First-principles data

| crystal | space group | case | theory | remark | result | measured |
|---|---|---|---|---|---|---|
| Hf2PSe2 | R-3m, rhombohedral | - | r2SCAN | - | density 8.01 g cm⁻³; E_hull (compound itself excluded from the hull) 17 meV atom⁻¹; crystal binding energy relative to isolated atoms 5.72 eV atom⁻¹; Fermi-level density of states 0.25 per eV per atom | - |
| NaCuTe2 | P4/nmm | - | r²SCAN+rVV10 | - | density 5.65 g cm⁻³; E_hull (compound itself excluded from the hull) 35 meV atom⁻¹; crystal binding energy relative to isolated atoms 3.01 eV atom⁻¹; Fermi-level density of states 0.39 per eV per atom | - |
| PtGeSe | Pca2_1, orthorhombic | neutral vacancy on the selenium sublattice, Se-rich | r²SCAN+rVV10 | - | energy of formation 3.5 eV | - |
| NbPt2 | Immm | - | r2SCAN | - | formation energy -0.8 eV atom⁻¹ | - |
| Si24PoSe47 | P1 | - | HSE06 | - | bandgap calculated with spin–orbit coupling (SOC) 2.06 eV | - |
| wollastonite-type CaGeO3 | - | - | HSE06 | - | theoretical minimum direct band gap 5.55 eV | - |
| double perovskite Ba2ScNbO6 | - | - | r²SCAN+rVV10 | - | bulk modulus B 165 GPa | - |
| CrMoO4 | Cmmm | (111) surface | r2SCAN | - | E_surf 1.4 J/m^2 | - |
| Zn2SiTe4 | I-4 | - | r²SCAN+rVV10 | - | mean atomic volume 29 Å³/atom | - |
| InGa15As12P4 | R3m | - | r²SCANh | - | magnetic moment 0.0 Bohr magnetons per atom | - |
| Hg2CdTe3 | Cc, monoclinic | - | r2SCAN | - | magnetic moment 0.0 Bohr magnetons per atom | - |
| LaMg3Mn2O8 | Amm2 | - | r2SCAN | - | mean atomic volume 11 Å³/atom | - |
| (211) YMgRhIn3 surface | Pmma, orthorhombic | - | RPBE | - | adsorption energy of atomic oxygen at the GGA-RPBE level -1.25 eV | - |
| TlCu2O2 | Imma, orthorhombic | - | r2SCAN | - | mean atomic volume 15 Å³/atom | volume = 14.99 Å³/atom (diffraction) |
| TmPtCuSi2 | I-4m2, tetragonal | - | r2SCAN | 4f moments left out | magnetic moment 0.0 Bohr magnetons per atom | - |
| Ca16N8TeF7 | P-1, triclinic | - | HSE06 | - | formation energy -1.9 eV atom⁻¹ | - |